Computed values

Compound  Space group  expt.  Method  Enthalpy of formation [eV/atom]
211 MAX phase vanadium aluminium carbide  -  formation enthalpy = -188 kJ/mol, or -0.488 eV per atom (give or take 0.037, at 298 K, from a reaction's equilibrium temperature)  BLYP  -0.48
D019 YAl3  P63/mmc  formation enthalpy = -186 kJ/mol (give or take 0.019, at 298 K, by high-temperature Calvet calorimetry)  SCAN  -0.46